Simulation summary

[vdW-DF3-opt1] PtZn2 in P-3m1: N(E) within ~0.2 eV of E_F = 0.417 states/eV per atom
[rVV10] CaCd3F4Cl4 in Pm: atomic volume = 19.6 Å3/atom
[DFT (r2SCAN)] Zr6AuGa in Pm-3: atomic volume = 20.8 Å3/atom
[rVV10] CaTlSeI in R3m: lowest optical-branch frequency at the BZ center (negative for an imaginary mode) = 47.64 cm-1
[hybrid DFT (HSE06)] BaBi2O6 in P-31m: a-axis lattice constant = 5.576 Å, lattice constant c = 5.786 Å, ρ_calc = 6.941 g/cc, average nearest-neighbor distance ⟨d_NN⟩ = 2.168 Å, mean nearest-neighbour (NN) distance of oxygen for a coordination number of 2 = 2.097 Å; vs observed: a = 5.576, c = 5.789 Å (powder XRD)
[r2SCAN+D3(BJ)-ATM] Al2TaNbO8 in Immm (remark: doubtful: it includes the strain energy of another functional's geometry): enthalpy of formation = -3.11 eV per atom
[PBEsol+D3(BJ)] MgZn5S4Se2 in P3m1, -1% (0001) biaxial strain: E_strained − E_unstrained = 1.796 meV per atom, half-trace of the in-plane stress tensor (compression negative) = -1.343 GPa
[optPBE-vdW] YNaSTe in R3m: enthalpy of formation = -1.63 eV per atom
[DFT-PBEsol] Hf4O in Pm-3m: calculated band gap = 0.00 eV
[hybrid DFT (HSE06)] In2GaAlP4 in Pm, uniaxial [010] strain of -2%: calculated band gap = 1.73 eV; vs observed: unstrained Al0.25Ga0.25In0.5P (alloy, F-43m): band gap 2.25 eV (disordered alloy, at direct-indirect crossover composition)
[MACE-MPA-0 (machine-learned potential)] K2NaP in F-43m: modulus of rigidity (Hill average) = 5.91 GPa, Hill Young's modulus E_H = 16.32 GPa, C11 = 29.23 GPa, C12 = 19.56 GPa, C44 = 6.76 GPa, Hill-averaged Poisson ratio = 0.381
[PET-OMat-S+D3(BJ) (machine-learned potential)] Zr3S2Se4 in R3, +2% strain along the [0001] axis, no transverse cell relaxation: E_strained − E_unstrained = 1.400 meV per atom, uniaxial stress σ (positive in tension) = 0.885 GPa
[DFT (LDA)] Al4NSb3 in I-42m: atomic volume = 22.1 Å3/atom
[HISS] C49 TiSi2, +1% (100) biaxial strain: N(E) within ~0.2 eV of E_F = 0.185 states/eV per atom, E_strained − E_unstrained = 2.714 meV per atom, half-trace of the in-plane stress tensor (compression negative) = 3.110 GPa
[DFT (r2SCAN)] Cr5Ru3 in P4/mmm: lowest optical-branch frequency at the BZ center (negative for an imaginary mode) = -93.56 cm-1
[LMBJ] Ca2ScO3Cl in P4/nmm: harmonic mean of the directional hole effective masses = 1.832 m0
[vdW-DF-C09] AsSeCl in P3m1, -1.5% (0001) biaxial strain: calculated min. direct gap = 1.146 eV
[HSEsol] NbP2 in C2/m, -1% (001) biaxial strain: atomic volume = 15.3 Å3/atom
[DFT-PBEsol] NaLiBe2Sb2 in P-3m1, +3.6% uniaxial strain along [11-20]: average Poisson strain = -0.856 %
[DFT (r2SCAN)] In3Al2P2Sb3 in R3m, +3% (0001) biaxial strain: strain perpendicular to the (0001) plane = -1.551 %
[DFT (r2SCAN)] BaGaAlSe4 in P4/nbm (remark: doubtful): harmonic mean of the directional hole effective masses = 0.658 m0
[rev-vdW-DF2] Cd2SCl2 in P-3m1: lowest optical-branch frequency at the BZ center (negative for an imaginary mode) = 62.57 cm-1
[DFT (r2SCAN)] ZrRhPdAl in F-43m: atomic volume = 16.1 Å3/atom
[DFT (r2SCAN)] Mg2CdAu3Zn2 in Immm: atomic volume = 17.3 Å3/atom
[DFT-PBEsol] Pt2Cu2Al in I4/mmm: enthalpy of formation = -0.53 eV per atom
[hybrid DFT (HSE06)] CaAg2Ga3 in P6/mmm, same cell size and shape as CaPd2Ga3 (remark: doubtful: the k-mesh, or the interpolation on it, may be too coarse): N(E) within ~0.2 eV of E_F = 0.244 states/eV per atom
[DFT-PBEsol] HfNb2O7 in Pa-3: atomic volume = 19.5 Å3/atom
[DFT (r2SCAN)] CsLaSTe in R3m: lowest optical-branch frequency at the BZ center (negative for an imaginary mode) = 51.75 cm-1, directionally averaged lattice thermal conductivity κ_L at 300 K = 1.658 W/(m K), lattice thermal conductivity κ_⊥ (normal to c) at 300 K = 1.928 W/(m K), phonon thermal conductivity along the c-axis at 300 K = 1.119 W/(m K), average lattice thermal conductivity of the isotopically pure crystal at 300 K = 1.665 W/(m K)
[hybrid DFT (HSE06)] MgSn2S2Se in I4/mmm: onset of the high-absorption region (α ≥ 10/μm) = 1.621 eV, optical reflectance for 589 nm light = 37.99 %, n at 589 nm = 4.009, imaginary refractive index (589 nm) = 0.877, n at 193 nm = 1.617, imaginary refractive index (193 nm) = 1.711
[rVV10] BaBi2S4 in R-3m (remark: without LO-TO splitting): ω_max(Γ) = 252 cm-1
[rVV10] ordered Bi2Te1.5S1.5 in Pmn21: compression modulus = 23 GPa
[PET-MAD-S 1.6 (machine-learned potential)] VWP2 in Imm2 (remark: without LO-TO splitting): ω_max(Γ) = 427 cm-1